DFT results

Within PET-OMat-S (machine-learned potential), LaPdRhY (No. 38) is found to have a lowest zone-center optical phonon frequency (negative if imaginary) of 71.35 1/cm.

Within optPBE-vdW, Pb₂SSe₃Zn₂ (No. 6) is found to have a formation enthalpy of -0.53 eV/atom.

wurtzite-kesterite Cu₂S₄SiZn (biaxially strained by +1.5% in the (001) plane) was studied in r2SCAN, where its largest Si–ligand distance in the first coordination shell equals 2.158 Å and its strain along the (001) plane normal equals -1.196 %.

Within PBEsol, ordered Mg₀.₅Zn₀.₅S (No. 156) (uniaxially strained by +3% along [11̄00]) is found to have a calculated electronic band gap of 2.24 eV.

Within r2SCAN, Ca₂Sb₂Sr (No. 164) is found to have a density ρ of 3.724 g/cm^3, an average nearest-neighbor distance of 3.194 Å, an a of 5.141 Å, a unit-cell edge length c of 8.012 Å and an avg. NN distance at the Sb site (7 neighbors) of 3.312 Å.

Within PET-MAD-S 1.6 (machine-learned potential), GaNbO₄ (No. 12) (biaxially strained by -0.75% in the (001) plane) is found to have an E_strained − E_unstrained of 1.523 meV per atom and a mean biaxial stress (tension positive) of -2.621 GPa.

Within SevenNet-l3i5 (machine-learned potential), Ag₂RhZr (No. 139) is found to have an average volume per atom of 17.8 Å3/atom.

Within EAM (force field), Pd4PtAg4 (I4/mmm) (+2% uniaxial strain along [001], other dimensions held) is found to have an E_strained − E_unstrained of 3.521 meV per atom and a uniaxial stress (+ tensile, − compressive) of 3.520 GPa.

Within PBEsol, LaLi₂NaP₂ (No. 164) is found to have a lowest zone-center optical phonon frequency (negative if imaginary) of 115.9 1/cm.

Within SevenNet-0 (machine-learned potential), CSSc₂ (No. 160) (biaxially strained by +1% in the (0001) plane) is found to have an average volume per atom of 15.5 Å3/atom.

Within PBEsol, MgSe₂ (No. 12) is found to have an a of 6.748 Å, a b-axis length of 4.421 Å, a unit-cell edge length c of 5.341 Å, a density ρ of 4.171 g/cm^3, an average nearest-neighbor distance of 2.508 Å and a conventional unit-cell parameter β of 114.4 degrees.

AgAl₅ (No. 12) was studied in PBEsol, where its electrical resistivity at 300 K equals 6.7 micro-ohm cm.

Within vdW-DF3-opt2, ordered Sn₀.₁₂₅Ge₀.₈₇₅ (No. 121) is found to have an average volume per atom of 20.1 Å3/atom.

Ag₄CaPd (No. 216) was studied in HSE06, where its mean density of states in a window of roughly ±0.2 eV centred on EF equals 0.246 states/eV per atom.

Within r2SCAN, CdNiC2O6 (R-3) (+1% biaxial strain in the (0001) plane) (remark: without LO-TO splitting) is found to have a highest optical phonon frequency at Γ of 1411 1/cm.

Within MACE-MPA-0 (machine-learned potential), Ni₃Sn (No. 139) is found to have an average volume per atom of 13.0 Å3/atom. As measured, Ni3Sn (Fm-3m) has a volume of 13.37 Å³/atom (diffraction).